crystal	symmetry	system	observed	theory	remark	result
hexagonal La2O3	P-3m1	-	band gap 5.5 eV (optical edge)	HSE06@PBE	-	calculated band gap 5.79 eV
Mg24LuEu4	I-43m, no. 217	-	-	PBE+U	-	largest on-site spin moment 6.790 μB
InGa2AlP4	Amm2	-3% biaxial strain in the (100) plane, other dimensions held	-	PBEsol	doubtful	average high-frequency dielectric constant 9.946; polarization-averaged long-wavelength refractive index 3.154
Hf4AlN3	P63/mmc, no. 194	-	-	PET-OMat-S (machine-learned potential)	-	VRH shear modulus G 118.0 GPa; Hill-averaged Young's modulus 293.0 GPa; stiffness matrix element C11 345.2 GPa; stiffness matrix element C12 111.2 GPa; stiffness matrix element C13 119.0 GPa; stiffness matrix element C33 313.0 GPa